hilgardite-type Ba2B5O9Cl: theory against experiment

Band gap. Calculations give 5.86 eV with r2SCAN and 6.97 eV with HSE06. Measurements give 6.56 eV (optical gap, powder, 300 K, UV-vis-NIR diffuse reflectance).

Volume. Calculations give 13.31 Å³/atom with r2SCAN. Experiment gives 13.24 Å³/atom (293 K, diffraction).